First-principles data

- orthorhombic nickel disulfide in #58: OFR2 average volume per atom 14.7 Å³ per atom [measured: NiS2 (Pa-3): volume 15.33 Å³/atom (diffraction)]
- rhombohedral Ga3B2P3Sb2 in #160, (0001) plane strained biaxially by +0.5%: PET-OMAD-S (machine-learned potential) E_strain 0.465 meV atom⁻¹, mean biaxial stress (tension positive) 0.791 GPa
- tetragonal Ir5Ru3 in #123: r²SCAN+rVV10 E_f -0.04 eV per atom
- rhombohedral Hf3N in #167: r²SCAN+SOC E_f -1.03 eV per atom
- body-centered cubic sodium, (111) plane strained biaxially by -1.5%: HSE06 hybrid DFT (remark: doubtful: differences from other cells or methods may come from unequal k-meshes, smearings or other settings) mean biaxial stress (tension positive) -0.306 GPa
- Ni5Ag in Cmmm, on the lattice of Ni5In: DFT-LDA net magnetic moment μ 0.44 μ_B/atom
- CaLaAuIn in F-43m: AM05 E_f -0.58 eV per atom
- monoclinic Cs2Cd2SPo2 in #12, [001] axis strained uniaxially by +3%: DFT-LDA average volume per atom 37.2 Å³ per atom
- Al2STe2 in Imm2: DFT (PBEsol) calculated VBM–CBM gap 2.13 eV
- GaBAs2 in P-4m2, at 9 GPa: r2SCAN meta-GGA average volume per atom 16.6 Å³ per atom
- tetragonal Sc4TiO4 in #87, at the lattice parameters of Sc4TiN4: PBEsol+DMFT largest lasting magnetic moment of any d shell in the paramagnetic regime 0.465 μB, instantaneous d-shell moment (maximum over sites) 1.625 μB, quasiparticle mass renormalization 1.190
- cubic Ba2GaNbO6 in #225: DFT-LDA average volume per atom 12.7 Å³ per atom
- orthorhombic TaHf2MoCo2 in #42: r²SCAN+rVV10 average volume per atom 15.7 Å³ per atom
- orthorhombic CaBiO2Cl in #63: HSEsol calculated VBM–CBM gap 4.49 eV
- tetragonal LaBi2O4Br in #123, [100] axis strained uniaxially by -0.8%: HSE06 hybrid DFT calculated direct band gap 2.892 eV
- orthorhombic Ga2AlN2P in #44: optB88-vdW (remark: doubtful: the gap is so narrow that the bands may be inverted) hole effective mass (harmonic mean over directions) 0.448 m₀